{"formula": "PtNi2Ge4", "sg": "R-3m", "xc": "HISS", "calculated electronic band gap [eV]": 0.00}
{"formula": "tetragonal Al4Ni2CoFeIr4Zr4", "sg": "I-42m", "case": "+4.5% (001) biaxial strain", "xc": "r2SCAN", "remark": "doubtful", "maximum site-projected spin moment [μB]": 1.558}
{"formula": "tetragonal ordered In0.8Ga0.2Sb", "sg": "I-4", "xc": "PBEsol", "lowest zone-centre optic mode frequency (negative when imaginary) [cm-1]": 48.99}
{"formula": "Zn2Sc3AlO8", "sg": "R-3m", "xc": "SevenNet-l3i5+D3(BJ) (machine-learned potential)", "Hill-averaged shear modulus G_H [GPa]": 72.28, "aggregate Young's modulus Y (VRH) [GPa]": 188.2, "c11 [GPa]": 265.3, "c12 [GPa]": 117.4, "c13 [GPa]": 96.42, "c33 [GPa]": 272.8}
{"formula": "tetragonal magnesium yttrium nickel silicide MgY2Ni4Si3", "sg": "P-4m2", "case": "under biaxial strain of +1.5% in the (110) plane, other dimensions fixed", "xc": "LDA", "electronic density of states near the Fermi level (within about 0.2 eV) [states/eV per atom]": 0.679}
{"formula": "CaIrO3-type MgSiO3", "case": "+2.4% uniaxial strain parallel to [100]", "xc": "rigid-ion Morse (force field)", "mean atomic volume [Å^3/atom]": 8.8, "lab value": "unstrained MgSiO3 (Pbca): volume = 10.39 Å³/atom (diffraction)"}
{"formula": "rhombohedral copper chromium tantalum sulfide Cu2Cr3TaS8", "sg": "R-3m", "case": "uud state", "xc": "PBEsol", "calculated electronic band gap [eV]": 0.00}
{"formula": "rhombohedral Ti7In4 intermetallic", "sg": "R-3m", "xc": "PBEsol", "remark": "doubtful", "net spin moment [Bohr magnetons per atom]": 0.03}
{"formula": "rhombohedral titanium vanadium carbide Ti2V2C3", "sg": "R3m", "case": "at a pressure of 6 GPa", "xc": "optB86b-vdW", "electronic density of states near the Fermi level (within about 0.2 eV) [states/eV per atom]": 0.485}
{"formula": "orthorhombic calcium silver aluminum selenide CaAg2AlSe4", "sg": "I222", "xc": "PBEsol", "electronic density of states near the Fermi level (within about 0.2 eV) [states/eV per atom]": 0.309}
{"formula": "monoclinic Hg2MgS2Se", "sg": "C2", "xc": "rev-vdW-DF2", "directionally averaged hole effective mass (harmonic mean) [m₀]": 0.637}
{"formula": "monoclinic RuCo2Ni intermetallic", "sg": "Cm", "xc": "LDA", "net spin moment [Bohr magnetons per atom]": 0.57}